First-principles data

Crystal	Symmetry	Case	Functional	Remark	Result	experiment
InGaSe2	R3m	Pb substituting for Ga, under +2% of biaxial strain in the (0001) plane (on the ordered crystal's own axes), 25% Pb	PBE+D3(BJ)	-	a-axis lattice constant 3.971 angstrom; unit-cell parameter c 24.48 angstrom; average of the 4 shortest interatomic distances from the doping site 2.844 angstrom; change in cell volume per atom 2.048 %	-
SiGeO4	C2221	-	GGA-PBEsol	-	formation energy per atom -2.2 eV per atom	-
BiSbSeTe2	Pm	-	LDA	-	mean atomic volume 30 Å³ per atom	-
WHfS2Se2	Pm, No. 6	-	LDA	-	near-Fermi-level density of states (DOS, window half-width ≈ 0.4 eV) 0.544 states/eV per atom	-
Sn2Si2Ge3C	R3m	-	GGA-PBE	-	calculated band gap E_g 0.0 eV	-
β-silicon carbide (110) surface	-	6.2 Å slab, dangling bonds saturated with H	PET-OMat-S (machine-learned potential)	-	γ (relative to bulk and molecular H2) -0.200 J/m2	-
Hf2TiC3 (001) surface	Immm, No. 71	film thickness 14.3 Å	r²SCAN	doubtful: it includes the strain energy of another functional's geometry	surface energy per unit area 3.8 J/m2	-
CoAl6	Immm	(001) surface, 9.8 Å film	GGA-PBE	-	surface energy per unit area 0.8 J/m2	-
LaCoSi	-	(100)-oriented film, about 8 Å thick, orientation given in the ordered crystal's axes, with gallium in place of the outermost silicon	LDA	-	workfunction 3.2 eV	-
gallium(II) sulfide	-	ultrathin sheet	HSE06@PBE	-	IP 6.5 eV	-
orthorhombic platinum silicide (010) surface	-	film thickness 5.4 Å	LDA	-	surface energy per unit area 1.8 J/m2	-
Hf4CN3 (010) surface	C2/m, No. 12	film thickness 6.4 Å	r²SCAN	-	surface energy per unit area 3.3 J/m2	-
BaZn2Ga2 (100) surface	P4/nmm, No. 129	film thickness 6.8 Å	PET-OMat-S (machine-learned potential)	-	surface energy per unit area 0.6 J/m2	-
PtPdZn2 (001) surface	Cmcm, No. 63	film thickness 8.1 Å	GGA-PBEsol	-	surface energy per unit area 1.7 J/m2	-
HfMoN2	P-6m2, No. 187	V_N^{×} defect (next to 2 Hf and 3 Mo), 32-atom cell, μ_i = μ_i(pure element)	PET-MAD-S 1.6 (machine-learned potential)	-	E_f 1.8 eV	-
alpha-cadmium sulfate (100) surface	Pmn2_1, No. 31	film thickness 16.3 Å	GGA-PBEsol	-	E_vac − E_CBM 4.7 eV	-
face-centered cubic gold	-	-	EAM (force field)	-	bulk modulus K 146 GPa	bulk modulus 173.2 GPa (fcc, 293 K)
VCo2Sn	Fm-3m	-	GGA-PBE	-	mean atomic volume 14 Å³ per atom	volume 13.37 Å³/atom (diffraction)
ordered In1.5Al0.5O3	R3, No. 146	V_In^{×} defect (site 3 of 3), 40-atom cell, μ_i = μ_i(pure element)	GGA-PBE	-	E_f 7.9 eV	-
AlInO3	R3c, No. 161	-	SevenNet-0 (machine-learned potential)	-	mean atomic volume 11 Å³ per atom	-
GeTiO3	R-3, No. 148	-	LDA	-	calculated E_g (direct) 1.391 eV	-
La4Ti3O12	R-3, No. 148	H_i^{×} defect, 38 atoms per supercell	GGA-PBE	doubtful	calculated largest energy gap near the Fermi level 3.012 eV; calculated ε(lowest unoccupied) − ε(highest occupied) 0.000 eV	undoped La4Ti3O12 (R-3): band gap 3.9 eV (powder, diffuse reflectance)
AgSb2AlSe5	P3m1	sheet, 2 layers	rev-vdW-DF2	doubtful	workfunction 4.1 eV	-
titanium dioxide(B)	C2/m, No. 12	-	GGA-PBE	-	formation energy per atom -3.1 eV per atom	TiO2 (phase not stated): formation enthalpy -938.7 kJ/mol (298 K)